{"formula": "Br1 Ca2 Cu2", "sg": "#194", "xc": "r²SCAN+rVV10, from the Fermi surface", "average plasma frequency [eV]": 4.07}
{"formula": "Ba2 La2 Sb3", "sg": "#199", "xc": "r²SCAN", "maximum local moment m_max [Bohr magnetons]": 0.21, "magnetization [T]": 0.04, "absolute value of the spin polarization at EF [%]": 81, "E(lowest non-FM order) − E(FM) [meV per magnetic atom]": 17}
{"formula": "As2 Be1", "sg": "#98", "xc": "HSE06 with spin-orbit coupling", "difference between the direct and fundamental band gaps (HSE06+SOC) [eV]": 0.03, "decrease in the HSE06 bandgap on including SOC [eV]": 0.01}
{"formula": "Cu1 Sb2 Y1 Zn1", "sg": "#156", "xc": "r²SCAN", "theoretical energy band gap [eV]": 0.00}
{"formula": "In2 Li3", "sg": "#166", "xc": "PBEsol with the coupling to phonons", "electronic specific heat coefficient γ [mJ/(mol K²)]": 3.25}
{"formula": "Ge3 Ru2 Y3", "sg": "#63", "xc": "r²SCAN+rVV10", "mean atomic volume [Å^3/atom]": 19.9}
{"formula": "L12-ordered Fe3Pt", "xc": "r²SCAN", "theoretical energy band gap [eV]": 0.00}
{"formula": "Zr6CO2", "sg": "P-31m", "xc": "r²SCAN", "enthalpy of formation [eV/atom]": -1.52}
{"formula": "Al1 Au1 S2", "sg": "#166", "xc": "r²SCAN", "mass density [g/cc]": 6.17, "E_compound − E_competing phases [meV/atom]": -38, "cohesive energy [eV/atom]": 4.09}
{"formula": "SnCO3", "sg": "R3m", "xc": "HSE06", "theoretical energy band gap [eV]": 4.25}
{"formula": "TiGeO4", "sg": "P21212", "xc": "r²SCAN, for one domain at 0 K", "abs(d33) [pC/N]": 0.0}
{"formula": "B2 MgAg", "xc": "r²SCAN", "mean interband contribution to Im ε between 800 and 2500 nm": 10.3, "⟨σ_abs⟩/V over the 700–1350 nm band for a small sphere in H₂O [μm² per μm³]": 3.1, "⟨σ_abs⟩/V over the 400–700 nm band for a small sphere in H₂O [μm² per μm³]": 11.2}
{"formula": "S6 Ti1 Zr1", "sg": "#6", "xc": "r²SCAN+rVV10", "wavenumber of the lowest optical phonon at the Γ point [cm⁻¹]": 66, "top of the phonon spectrum at Γ with the LO–TO correction applied [cm⁻¹]": 575}
{"formula": "RbICl2", "sg": "R-3m", "xc": "r²SCAN+rVV10", "magnetic moment per atom [Bohr magnetons per atom]": 0.00}
{"formula": "BaPbF6", "sg": "C2/m", "experiment": "BaPbF6 (R-3m): volume 15.08 Å³/atom (diffraction)", "xc": "r²SCAN+rVV10", "mean atomic volume [Å^3/atom]": 14.8}
{"formula": "ThO2", "sg": "Fm-3m", "xc": "r²SCAN", "average electron effective mass [m₀]": 2.04}
{"formula": "Th3P4-type La3Se4", "xc": "GGA-PBEsol", "mean linear thermal expansion coefficient at room temperature (full QHA, PBEsol) [ppm/K]": 16.2, "degree of compensation of positive thermal expansion by NTE modes at room temperature, calculated with PBEsol [%]": 0.0}
{"formula": "Rb3Ga5Al4", "sg": "I-4m2", "xc": "r²SCAN", "mass density [g/cc]": 3.90, "E_compound − E_competing phases [meV/atom]": -10, "cohesive energy [eV/atom]": 2.72}
{"formula": "Cl6 Li2 Te1", "sg": "#58", "xc": "r²SCAN+rVV10", "magnetic moment per atom [Bohr magnetons per atom]": 0.00}
{"formula": "LiSr2RhH6", "sg": "Fm-3m", "xc": "isotropic Eliashberg theory in r²SCAN", "isotropic Eliashberg Tc (r2SCAN) [K]": 2.0}
{"formula": "thallium antimonide", "sg": "#221", "xc": "r²SCAN+rVV10", "magnetic moment per atom [Bohr magnetons per atom]": 0.00}
{"formula": "Ga1 Hg1 I6 Sc1", "sg": "#149", "xc": "r²SCAN+rVV10", "enthalpy of formation [eV/atom]": -0.76}
{"formula": "K1 Na1 Pd1 Te2", "sg": "#36", "xc": "r²SCAN", "high-frequency relative permittivity": 7.63, "wavenumber of the lowest optical phonon at the Γ point [cm⁻¹]": 30, "top of the phonon spectrum at Γ with the LO–TO correction applied [cm⁻¹]": 203}
{"formula": "silver(I) tungstate", "sg": "#31", "xc": "r²SCAN", "mean atomic volume [Å^3/atom]": 15.4}
{"formula": "Nb3 O10 Pb2 Tl1", "sg": "#26", "xc": "DD-r²SCANH with spin-orbit coupling", "lowest direct band-to-band transition energy minus band gap in DD-r2SCANH [eV]": 0.93}
{"formula": "C1 S1 Sc2", "sg": "#166", "xc": "r²SCAN", "theoretical energy band gap [eV]": 0.00}
{"formula": "As1 S1 Sb2 Th2", "sg": "#99", "xc": "GGA-PBEsol", "resistivity of a square wire of width 8 nm at room temperature [micro-ohm cm]": 27.3}
{"formula": "lithium thiocyanate", "sg": "#31", "xc": "r²SCAN", "enthalpy of formation [eV/atom]": -0.42}
{"formula": "SbOCl", "sg": "C2/m", "xc": "a fit to the RPA's screening (on r²SCAN's bands)", "inverse screening length [Å⁻¹]": 1.27}
{"formula": "K1 O8 P2 Sb1", "sg": "#148", "case": "temperature: 300, mass of: K, mass: 7.0", "xc": "Boltzmann equation in r²SCAN, with K's mass set to 7", "κl,avg (300 K, BTE, r2SCAN, mass of one element modified) [W/m-K]": 3.21, "phonon thermal conductivity κph in the highest-κ direction at room temperature, from the Boltzmann equation with r2SCAN and a modified mass for one element [W/m-K]": 4.34, "lattice thermal conductivity along the least conductive direction at room temperature (BTE, r2SCAN, one element's atomic mass modified) [W/m-K]": 0.96, "ratio of maximum to minimum directional lattice thermal conductivity at room temperature from the Boltzmann transport equation with r2SCAN and an altered atomic mass for one element": 4.54, "direction-averaged κL at room temperature without isotope scattering (r2SCAN phonon BTE, modified atomic mass for one element) [W/m-K]": 3.22, "average phonon linewidth-to-frequency ratio at room temperature from the r2SCAN Boltzmann transport equation with the mass of one element modified [%]": 4.5}
{"formula": "K1 P1 Sn1", "sg": "#156", "xc": "r²SCAN", "high-frequency dielectric constant ε∞ (r2SCAN)": 7.85}
{"formula": "LuMgIn2", "sg": "I4/mmm", "xc": "r²SCAN", "enthalpy of formation [eV/atom]": -0.33}